At the HSE06@PBE level, a free-standing 2D crystal of Ga2TeSe in R3m, #160 (2 layers) shows a calculated energy gap of 1.63 eV. Experimentally, GaTe0.5Se0.5 (alloy, monoclinic, C2/m) has a band gap of 1.8 eV (nanostructure, photoluminescence).

At the PW91 level, ScAlO3 in R3c, #161 shows a calculated energy gap of 4.74 eV.

At the DFT-PBEsol level, the (11-20) surface of WC-type MoP (4.8 Å film) shows a calculated energy gap of 0.00 eV. In the lab, bulk MoP (P-6m2) shows a band gap of 0 eV (a metal, no gap).

According to DFT-PBE, the (100) surface of ZrTiO4 in Pmma, #51 (5.8 Å film) has a calculated energy gap of 2.18 eV. In the lab, bulk ZrTiO4 (alloy, Pbcn) shows a band gap of 3.65 eV (diffuse reflectance at room temperature).